Simulation summary

(010) BaAg<sub>2</sub>Te<sub>2</sub> surface (space group Pnma, orthorhombic), slab thickness = 4.6 Å
functional: HISS
computed lowest direct bandgap: 2.462 eV

MgV<sub>4</sub>O<sub>10</sub> (space group Amm2, orthorhombic), substitutional chromium on the vanadium site (8-fold site), doped with 12.5% chromium
functional: GGA-PBEsol
density of electronic states g(E) within roughly 0.4 eV on either side of the Fermi level: 0.248 states/eV per atom
spin polarization near the Fermi level: 58.92 %
M<sub>tot</sub> per cell: 4.849 μ_B
largest atomic spin magnetic moment: 0.827 μ_B

Ti<sub>4</sub>Ru<sub>5</sub>Ga (space group P4/mmm, tetragonal)
functional: r2SCAN meta-GGA
atomic volume: 14.2 A^3/atom

InGa4Sb5 (space group Imm2)
functional: r2SCAN meta-GGA
median optical transition energy E<sub>med</sub>: 3.151 eV

SrSnS2 (space group P21/m), (010) surface, 10.4 Å film
functional: PBEsol+D3(BJ)
computed band-gap energy: 0.57 eV

IrRh<sub>5</sub>Al<sub>8</sub> (space group P2/m, monoclinic)
functional: PET-MAD-S 1.6 (machine-learned potential)
arithmetic mean of the Voigt and Reuss shear moduli: 71.07 GPa
Hill-averaged Young's modulus: 185.6 GPa
maximum phonon frequency at Γ (simulation cell): 386.4 cm^-1
energy of mixing ΔE<sub>mix</sub> (reference states: Ir<sub>3</sub>Al<sub>4</sub> and Rh<sub>3</sub>Al<sub>4</sub>, both in space group R-3m): 7.757 meV atom⁻¹
Poisson's ratio (Hill): 0.306
longitudinal wave speed c<sub>L</sub> in a polycrystal: 5.838 km s⁻¹

Zr<sub>3</sub>Co<sub>2</sub>Cu (space group P4/mmm, tetragonal)
functional: r2SCAN meta-GGA
atomic volume: 16.3 A^3/atom

Ag<sub>4</sub>ZnCdAl<sub>2</sub>Te<sub>8</sub> (space group C2, monoclinic)
functional: r²SCAN+D4
density of electronic states g(E) within roughly 0.4 eV on either side of the Fermi level: 0.505 states/eV per atom
energy of mixing ΔE<sub>mix</sub> (reference states: Ag<sub>2</sub>ZnAlTe<sub>4</sub> and Ag<sub>2</sub>CdAlTe<sub>4</sub>, both in space group I-4): 1.464 meV atom⁻¹

Al<sub>6</sub>TeSe<sub>5</sub>, 2D sheet
functional: r2SCAN meta-GGA
alloy formation energy referenced to the corresponding AlTe and AlSe sheets: 7.062 meV atom⁻¹

B<sub>3</sub>Si (space group Imma, orthorhombic), substitutional thallium on the silicon site (site 1 of 2), substitution level 1/16
functional: HSE06 hybrid DFT
remark: doubtful: the cell isn't fully relaxed
substitution energy E<sub>sub</sub>: 3.00 eV

(100) Ga<sub>2</sub>PAs surface (space group Pca2<sub>1</sub>, orthorhombic), slab thickness = 10.2 Å
functional: r2SCAN meta-GGA
ionization potential: 5.22 eV

Ga2Al3N5 (space group R3m), neutral N vacancy (site 1 of 5), 40-atom cell, from the pure elements
functional: GGA-PBEsol
ΔE<sub>f</sub>: 3.71 eV

Ca2LuSbO6 (space group R-3), neutral O vacancy, 40-atom cell, from the pure elements
functional: r²SCAN+D3(BJ)-ATM
ΔE<sub>f</sub>: 4.53 eV

(100) BaRuP surface (space group P4/nmm, tetragonal), slab thickness = 8.1 Å
functional: r2SCAN meta-GGA
density of electronic states g(E) within roughly 0.2 eV on either side of the Fermi level: 0.706 states/eV per atom

sulvanite-type Cu<sub>3</sub>TaTe<sub>4</sub>, substitutional phosphorus on the tellurium site, substitution level 1/16
functional: HSE06 hybrid DFT
remark: doubtful: the run may have ended in a false, metastable or unconverged electronic or spin state
computed largest gap near E<sub>F</sub>: 1.601 eV
computed energy gap between occupied and unoccupied states: 0.000 eV

Ag3NO3Se (space group R3c), Be substituting for N, 1 in 4
functional: HSE06 hybrid DFT
remark: doubtful: it includes the strain energy of another functional's geometry
substitution energy E<sub>sub</sub>: 0.75 eV

(110) Heusler Zr<sub>2</sub>TiAl surface, slab thickness = 4.8 Å
functional: PBEsol+DMFT
maximum long-time d-shell magnetic moment in the paramagnetic phase: 0.629 μ_B
largest instantaneous d-electron local moment: 1.730 μ_B
quasiparticle mass enhancement: 1.248

Ge<sub>5</sub>Te<sub>6</sub> (space group C2/m, monoclinic)
functional: HSE06 hybrid DFT
density of electronic states g(E) within roughly 0.4 eV on either side of the Fermi level: 0.407 states/eV per atom

Ga<sub>3</sub>Al<sub>2</sub>P<sub>4</sub>Sb (space group C2, monoclinic)
functional: B1WC
computed band-gap energy: 1.54 eV

(10-10) Ru<sub>3</sub>CuAl<sub>2</sub> surface (space group P-3m1, trigonal), slab thickness = 14.5 Å
functional: rev-vdW-DF2
remark: doubtful: it includes the strain energy of another functional's geometry
surface formation energy: 2.44 J/m2

Ag2Se (space group Pnma), (001) surface, 13.8 Å film
functional: TM
remark: doubtful: it includes the strain energy of another functional's geometry
surface formation energy: 0.40 J/m2

(010) La<sub>5</sub>PAs<sub>4</sub> surface (space group Immm, orthorhombic), slab thickness = 6.1 Å
functional: HSE06 hybrid DFT
remark: doubtful: this k-mesh is coarse for a metal
ionization potential: 3.83 eV

Zn<sub>6</sub>SeTe<sub>5</sub> (space group Pm, monoclinic), neutral zinc antisite on the tellurium site (site 2 of 5), 24 atoms per supercell
functional: r2SCAN meta-GGA
avg. 1NN radial relaxation around the defect (+ outward, − inward): -0.155 angstrom
displacement d<sub>max</sub> of the most displaced host atom: 0.838 angstrom

RhGa<sub>3</sub> (space group P4<sub>2</sub>/mnm, tetragonal)
functional: r²SCAN+SOC
remark: doubtful: it includes the strain energy of another functional's geometry
ΔH<sub>f</sub>: -0.43 eV atom⁻¹
experimental value: formation enthalpy = -179 kJ/mol (by direct synthesis calorimetry)

HfNbPtS<sub>6</sub> (space group P3m1, trigonal), neutral native platinum interstitial, 36 atoms per supercell
functional: rev-vdW-DF2
density of electronic states g(E) within roughly 0.4 eV on either side of the Fermi level: 0.276 states/eV per atom

TiNi8 (space group I4/mmm), (110) surface, 15.8 Å film
functional: r2SCAN meta-GGA
surface formation energy: 2.50 J/m2

La<sub>2</sub>Pt<sub>3</sub>Zn<sub>2</sub> (space group P2<sub>1</sub>/m, monoclinic), substitutional lithium on the zinc site, substitution level 1/8
functional: GGA-PBEsol
density of electronic states g(E) within roughly 0.4 eV on either side of the Fermi level: 0.493 states/eV per atom

Ca<sub>2</sub>Pt<sub>4</sub>Zn<sub>3</sub>Sn (space group P-4m2, tetragonal), substitutional indium on the zinc site (5-fold site), substitution level 1/12
functional: r2SCAN meta-GGA
density of electronic states g(E) within roughly 0.4 eV on either side of the Fermi level: 0.343 states/eV per atom

Hf<sub>2</sub>NiC (space group Cmcm, orthorhombic)
functional: HSE06 hybrid DFT
remark: doubtful: it includes the strain energy of another functional's geometry
ΔH<sub>f</sub>: -0.75 eV atom⁻¹

rutile GeO<sub>2</sub> (space group P4<sub>2</sub>/mnm, tetragonal), substitutional ruthenium on the germanium site, substitution level 1/16
functional: HISS
computed largest gap near E<sub>F</sub>: 3.948 eV
computed energy gap between occupied and unoccupied states: 3.948 eV
M<sub>tot</sub> per cell: 2 μ_B
largest atomic spin magnetic moment: 1.359 μ_B
experimental value: undoped GeO2 (rutile, P42/mnm): band gap = 4.68 eV (10 K, optical absorption)

TeAsI (space group P21/m), sheet, 4 layers
functional: r²SCAN+D3(BJ)
cleavage energy E<sub>cl</sub>: 0.27 J/m2

MnFe2Si (space group Fm-3m), Pt substituting for Fe, 1 in 16
functional: GGA-PBEsol
unit cell dimension a: 5.560 angstrom
average bond length at the dopant site (8 nearest neighbors): 2.495 angstrom
relative change in volume per atom: 2.092 %